DFT results

| Crystal | Space group | Case | expt. | Method | Remark | Result |
|---|---|---|---|---|---|---|
| Co₃Fe₅Ni₂ | P4/mmm, no. 123 | (105) face | - | r²SCAN | - | E_vac − E_F 4.81 eV |
| IrV | Pm3̄m, no. 221 | - | - | r²SCAN | - | net spin moment 0.94 μB per atom |
| Mn3In5O12 | P-6m2 | - | - | HSE06 | - | theoretical bandgap 1.37 eV |
| O₅PdTe₂ | P4̄2₁m, no. 113 | (001) face | - | r2SCAN+rVV10 | - | γ_surf 0.31 J/m2 |
| Al₂O₅Ta | P1, no. 1 | - | - | r²SCAN | - | E_f -3.10 eV/atom |
| MgSiO3 | P21 | - | MgSiO3 (enstatite, Pbca): band gap = 8.8 eV (300 K, normal-incidence specular reflectance) | HSE06 | - | theoretical bandgap 6.30 eV |
| Nb₅O₆ | P4/mmm, no. 123 | - | - | r²SCAN | - | theoretical bandgap 0.00 eV |
| HfAlB4 | Pbam | - | - | r²SCAN | - | ρ 7.44 g/cm3; ΔE vs. competing phases 145 meV per atom; cohesive energy 6.21 eV/atom; density of states at the Fermi level 0.16 per eV per atom |
| AlDy₂FrO₅ | R3̄c, no. 167 | - | - | r²SCAN | 4f moments left out | net spin moment 0.00 μB per atom |
| AcThPO2 | P3m1 | - | - | r²SCAN | - | volume 20.8 Å3/atom |
| Pd₈Sb | I4/mmm, no. 139 | (411) face | - | r²SCAN | - | E_vac − E_F 4.89 eV |
| BrI₂Zr | C2/m, no. 12 | - | - | r2SCAN+D4 | - | ρ 4.88 g/cm3; ΔE vs. competing phases 50 meV per atom |
| CoRu₂ | R3̄m, no. 166 | - | - | r²SCAN | - | E_f 0.08 eV/atom |
| Mo₅P₃ | P6₃/m, no. 176 | - | - | r2SCAN+rVV10 | - | E_f -0.44 eV/atom |
| AuPdV | C2, no. 5 | - | - | r²SCAN | - | E_f -0.20 eV/atom |
| CoN₅Ti₂W | P1, no. 1 | - | - | r²SCAN | - | net spin moment 0.00 μB per atom |
| YAl4N5 | P21 | - | - | r²SCAN | - | E_f -1.64 eV/atom |
| AuKO₂ | Pmna, no. 53 | - | AuKO2 (Pmmm): volume = 15.75 Å³/atom (diffraction) | r²SCAN | - | volume 16.2 Å3/atom |
| BaLaO₂ | P6₃/mmc, no. 194 | - | - | r²SCAN | - | largest site-resolved magnetic moment 0.15 μB; μ_0M_s 0.00 T; magnitude of the spin polarisation P at the Fermi energy 0.00 %; lowest energy among non-FM spin configurations, referenced to FM -6 meV per magnetic atom |
| NiO₂ | Pa3̄, no. 205 | - | - | r2SCAN+U | - | theoretical direct band gap 3.27 eV |
| GaOSc | R3̄m, no. 166 | - | - | r²SCAN | - | net spin moment 0.00 μB per atom |
| Bi₂GaZr₅ | Cmcm, no. 63 | - | - | r2SCAN+rVV10 | - | net spin moment 0.00 μB per atom |
| C₃MnTa₄ | P6₃/mmc, no. 194 | - | - | r²SCAN | - | bulk modulus 220 GPa |
| FeMoO3 | C2/m | - | - | r2SCAN+U | - | lowest energy among non-FM spin configurations, referenced to FM -223 meV per magnetic atom |
| GeNi₂Si | P2₁/m, no. 11 | - | - | r²SCAN | - | E_f -0.36 eV/atom |
| IrPSb | Pbca, no. 61 | - | - | r²SCAN | - | ρ 10.35 g/cm3; ΔE vs. competing phases 6 meV per atom; cohesive energy 4.97 eV/atom |
| Ba₂K₇Se₁₅Ta₃ | P2₁, no. 4 | - | - | rev-vdW-DF2 | - | ρ 5.10 g/cm3; ΔE vs. competing phases 32 meV per atom |
| Au₅Ru₃ | P3m1, no. 156 | - | - | r²SCAN | - | net spin moment 0.00 μB per atom |
| MoS₆V₂ | P3m1, no. 156 | - | - | r2SCAN+rVV10 | - | ρ 4.05 g/cm3; ΔE vs. competing phases 24 meV per atom; cohesive energy 4.83 eV/atom; density of states at the Fermi level 0.18 per eV per atom |
| Cs2TlCoICl5 | I4/mmm | - | - | r2SCAN+rVV10 | - | largest site-resolved magnetic moment 2.45 μB; μ_0M_s 0.00 T; lowest energy among non-FM spin configurations, referenced to FM -81 meV per magnetic atom |
| Ag2Bi4Se7 | R-3m | - | - | r2SCAN with spin-orbit coupling | - | E_g (r2SCAN+SOC) 0.06 eV |
| Si₂Ta₃ | P4/mbm, no. 127 | - | - | r²SCAN | - | volume 15.6 Å3/atom |